{"formula": "Mo3Pd", "sg": "Pm-3m", "xc": "GGA-PBEsol", "bulk modulus K [GPa]": 268}
{"formula": "monoclinic Hf2ZrTiN4", "sg": "P2/m, monoclinic", "case": "biaxial ε_∥ = -1%, (001) plane", "xc": "PET-OMat-S (machine-learned potential)", "energy difference ΔE with respect to the unstrained lattice [meV per atom]": 2.918, "⟨σ_∥⟩ (tension positive) [GPa]": -4.173}
{"formula": "hexagonal VMo2CrN4", "sg": "P-6m2, hexagonal", "case": "lattice parameters set to TaMo2CrN4 values", "xc": "GGA-PBEsol", "remark": "doubtful", "mean nearest-neighbour distance [Å]": 2.108, "average of the 6 shortest interatomic distances from the V site [Å]": 2.090}
{"formula": "triclinic TaNbSb2", "sg": "P1, triclinic", "case": "Imm2-ordered", "xc": "GGA-PBEsol", "unit-cell parameter a [Å]": 3.691, "unit-cell edge length b [Å]": 3.699, "length of lattice vector c [Å]": 6.599, "D_calc [g cm⁻³]": 10.38, "mean nearest-neighbour distance [Å]": 2.772}
{"formula": "Ti2S2SeTe", "case": "sheet, on the lattice of Zr2S2SeTe", "xc": "GGA-PBE", "IP [eV]": 5.18}
{"formula": "SrHfTe6", "case": "sheet, +2% biaxial strain in its plane", "xc": "BLYP", "calculated band gap [eV]": 0.00}
{"formula": "tetragonal aluminum orthotantalate", "sg": "P-4m2, tetragonal", "case": "pressurized to 16 GPa", "xc": "GGA-PBE", "unit-cell parameter a [Å]": 3.355, "length of lattice vector c [Å]": 4.999, "D_calc [g cm⁻³]": 8.022, "mean nearest-neighbour distance [Å]": 1.902, "shortest O nearest-neighbour distance [Å]": 1.896, "distance from oxygen to the furthest atom in its first coordination sphere [Å]": 1.907, "experiment": "AlTaO4 (alumotantite, Pbcn) at ambient pressure: density 7.47 g/cm³"}
{"formula": "tetragonal Ba2ZrTiO6", "sg": "P4/mmm, tetragonal", "xc": "PBEsol+U", "calculated E_g^dir [eV]": 2.526}
{"formula": "rhombohedral Pb3Sn2S2Se3", "sg": "R3m, rhombohedral", "case": "ε_biax = +3% in the (001) plane, all other strains zero", "xc": "GGA-PBEsol", "remark": "doubtful: the gap is so narrow that the bands may be crossed or inverted", "calculated E_g^dir [eV]": 0.061}
{"formula": "monoclinic Pd2GeSi", "sg": "P21, monoclinic", "xc": "PET-OMat-S (machine-learned potential)", "ΔE_f [eV/atom]": -0.37}
{"formula": "GaNi2Al", "sg": "Fm-3m", "xc": "DFT-LDA", "volume per atom [A^3/atom]": 11.4}
{"formula": "monoclinic TaNbW2", "sg": "C2/m, monoclinic", "case": "C2/m-ordered, unlike-pair fraction 44%", "xc": "optB88-vdW", "density of electronic states g(E) within roughly 0.4 eV on either side of the Fermi level [states/eV per atom]": 0.703}
{"formula": "rhombohedral SrCaNCl", "sg": "R3m, rhombohedral", "case": "biaxial ε_∥ = +1.2%, (0001) plane", "xc": "GGA-PBE", "static dielectric constant": 16.1}
{"formula": "hexagonal scandium(III) nitride", "sg": "P63/mmc, hexagonal", "xc": "GGA-PBEsol", "ΔE_f [eV/atom]": -1.74, "experiment": "ScN (Fm-3m): formation enthalpy -75 kcal/mol, or -1.63 eV/atom (298 K)"}
{"formula": "rhombohedral SbFeO3", "sg": "R3m, rhombohedral", "case": "+0.75% [0001] uniaxial strain", "xc": "SevenNet-l3i5 (machine-learned potential)", "volume per atom [A^3/atom]": 13.7}
{"formula": "TaNbCo6", "sg": "P4/mmm", "case": "+0.8% biaxial strain in the (001) plane", "xc": "MACE-MPA-0 (machine-learned potential)", "volume per atom [A^3/atom]": 12.3}
{"formula": "tetragonal GaAlN2", "sg": "P4/mmm, tetragonal", "case": "lattice parameters set to ScAlN2 values", "xc": "GGA-PBEsol", "G_H [GPa]": 115.8, "Young's modulus E in the Hill approximation [GPa]": 275.3, "single-crystal elastic constant C11 [GPa]": 385.8, "single-crystal elastic constant C12 [GPa]": -58.10, "single-crystal elastic constant C13 [GPa]": 117.6}
{"formula": "monoclinic Ge2SnSiO8", "sg": "Pm, monoclinic", "case": "biaxial ε_∥ = -1%, (001) plane", "xc": "HSE06@PBE", "calculated E_g^dir [eV]": 3.750}
{"formula": "1T-SnSe2", "sg": "P-3m1", "case": "+2.4% biaxial strain in the (0001) plane", "xc": "GW (G0W0@PBE)", "remark": "doubtful: the step to a band edge, which was taken from another method's bands, may not hold here", "calculated band gap [eV]": 0.49, "experiment": "unstrained SnSe2 (1T layered hexagonal (trigonal), P-3m1): band gap 1.0 eV (optical absorption)"}
{"formula": "orthorhombic MnFeCo2Ni4", "sg": "Pmm2, orthorhombic", "xc": "MEAM (force field)", "remark": "without LO-TO splitting", "highest phonon wavenumber at q = 0 (without LO–TO splitting) [1/cm]": 305}
{"formula": "tetragonal zinc monoxide", "sg": "P4/mmm, tetragonal", "xc": "rev-vdW-DF2", "D_calc [g cm⁻³]": 4.682, "mean nearest-neighbour distance [Å]": 2.009, "unit-cell parameter a [Å]": 2.841, "length of lattice vector c [Å]": 3.577, "average of the 4 shortest interatomic distances from the Zn site [Å]": 2.009, "experiment": "ZnO (wurtzite, P63mc): density 5.7 g/cm³ (300 K)"}
{"formula": "Al3As2Sb", "sg": "I-4m2", "case": "on the lattice of Ga3As2Sb", "xc": "PBE+D4", "calculated E_g^dir [eV]": 1.197}
{"formula": "trigonal In5GaSb6", "sg": "P3m1, trigonal", "xc": "B3LYP", "remark": "doubtful: the run may have ended in a false, metastable or unconverged electronic or spin state", "calculated band gap [eV]": 0.34}
{"formula": "MgI2O6", "sg": "P3", "case": "+1.6% biaxial strain in the (0001) plane", "xc": "HSE06@PBE", "calculated E_g^dir [eV]": 4.925}
{"formula": "cubic SnTiO3", "sg": "Pm-3m, cubic", "xc": "r2SCAN0", "calculated band gap [eV]": 2.96, "experiment": "SnTiO3 (R-3): band gap 1.82 eV (powder, diffuse reflectance)"}
{"formula": "hexagonal NbMoN2", "sg": "P-6m2, hexagonal", "xc": "MACE-MPA-0 (machine-learned potential)", "G_H [GPa]": 177.7, "Young's modulus E in the Hill approximation [GPa]": 467.8, "single-crystal elastic constant C11 [GPa]": 645.7, "single-crystal elastic constant C12 [GPa]": 289.5, "single-crystal elastic constant C13 [GPa]": 268.9, "single-crystal elastic constant C33 [GPa]": 901.2}
{"formula": "hexagonal RuIr", "sg": "P-6m2, hexagonal", "case": "biaxial ε_∥ = -1%, (10-10) plane", "xc": "WC", "density of electronic states g(E) within roughly 0.2 eV on either side of the Fermi level [states/eV per atom]": 0.830, "average electron speed at the Fermi level [10⁵ m/s]": 5.760}
{"formula": "trigonal GeSi3C3Sn", "sg": "P3m1, trigonal", "xc": "r2SCAN meta-GGA", "density of electronic states g(E) within roughly 0.4 eV on either side of the Fermi level [states/eV per atom]": 0.131}
{"formula": "orthorhombic Mn2FeNi3", "sg": "Pmmm, orthorhombic", "xc": "GGA-PBEsol", "remark": "doubtful", "density of electronic states g(E) within roughly 0.2 eV on either side of the Fermi level [states/eV per atom]": 1.250, "degree of spin polarisation around E_F [%]": 33.12}
{"formula": "trigonal B2NSb", "sg": "P3m1, trigonal", "case": "biaxial ε_∥ = +2%, (0001) plane", "xc": "SevenNet-0 (machine-learned potential)", "remark": "doubtful: it relaxed to a cell whose proportions differ from the given one's by over 8%", "volume per atom [A^3/atom]": 11.6}
{"formula": "CdZn3Te4", "sg": "P3m1", "case": "+0.5% uniaxial strain along [0001]", "xc": "GGA-PBE", "unit-cell parameter a [Å]": 4.416, "length of lattice vector c [Å]": 14.68, "D_calc [g cm⁻³]": 5.484, "mean nearest-neighbour distance [Å]": 2.698, "shortest Cd nearest-neighbour distance [Å]": 2.799, "distance from cadmium to the furthest atom in its first coordination sphere [Å]": 2.845}
{"formula": "rutile hafnium(IV) oxide", "xc": "r2SCAN meta-GGA", "volume per atom [A^3/atom]": 12.4, "experiment": "HfO2 (P21/c): volume 11.53 Å³/atom (diffraction)"}